crystal & space group & experiment & method & volume [Å³ per atom] \\
\hline
orthorhombic Cu2GeSe3 & Imm2 & Cu2GeSe3 (Cc): volume = 21.48 Å³/atom (293 K, diffraction) & DFT-r2SCAN & 21.6 \\